## calcium plumbate (Ca2PbO4) (P-62m)
hybrid DFT (HSE06) results
calculated band gap: 2.90 eV
measured: Ca2PbO4 (orthorhombic, Pbam): band gap 2.94 eV (powder)

## indium oxide (In2O3) (P21/c), treated as non-magnetic
DFT (r2SCAN) results
calculated band gap: 1.37 eV
measured: In2O3 (Ia-3): band gap 2.61 eV (indirect)

## rhombohedral lanthanum aluminate
an optimally tuned hybrid with spin-orbit coupling results
calculated band gap: 6.09 eV
measured: band gap 5.6 eV (perovskite)

## Li2CdZn2Ge3P4S4 (P-4)
hybrid DFT (HSE06) results
calculated band gap: 2.20 eV

## Cu2CdTiSe4 (I-42m)
hybrid DFT (HSE06) results
calculated band gap: 1.47 eV

## Li2V3Se4 (P-3m1)
hybrid DFT (HSE06) results
calculated band gap: 2.93 eV

## CuGaSi2As4 (I-4)
DFT (r2SCAN) results
calculated band gap: 0.65 eV

## vanadium dioxyfluoride (VO2F) (P63/m), start: r²SCAN
GW (G0W0@r²SCAN) results
calculated band gap: 5.05 eV

## ZnInGaSnP4 (I-4)
HSE06+D3 results
calculated band gap: 2.04 eV

## Cs2NaInBi2 (Ibam)
r²SCAN+rVV10 results
calculated band gap: 0.64 eV

## Ba9Bi4C6H6Te4I5F17 (P3)
hybrid DFT (HSE06) results
calculated band gap: 1.74 eV

## Be3I4Br2 (Pna21)
HSE06+D3 results
calculated band gap: 5.17 eV

## AgBi2InS5 (C2/m)
hybrid DFT (HSE06) results
calculated band gap: 1.21 eV

## β-magnesium antimonide
DFT (r2SCAN) results
calculated band gap: 1.62 eV
measured: Mg3Sb2 (α, P-3m1): band gap 0.82 eV (298 K)

## RaTiO3 (P4mm)
DD-RSH-CAM with spin-orbit coupling results
calculated band gap: 4.41 eV

## PF3 (P213)
HSE06+D3 results
calculated band gap: 7.43 eV

## Cu2InGaO4 (P-3m1)
r²SCAN+rVV10 results
calculated band gap: 0.82 eV

## alpha-yttrium disilicate (P-1)
hybrid DFT (HSE06) results
calculated band gap: 6.54 eV

## Ba5SrTe2O12 (I41/a)
hybrid DFT (HSE06) results
calculated band gap: 5.36 eV

## Be2NiO3 (P-4m2)
DD-RSH-CAM results
calculated band gap: 6.41 eV

## BaB2C16 (Cmmm)
DFT (r2SCAN) results
calculated band gap: 0.00 eV

## ZrBeP2 (I-42d)
hybrid DFT (HSE06) results
calculated band gap: 1.16 eV

## α-bismuth ferrite
r²SCAN+U+rVV10 results
calculated band gap: 2.55 eV

## calcite-type indium borate
hybrid DFT (HSE06) results
calculated band gap: 4.79 eV
measured: band gap 5.4 eV (powder)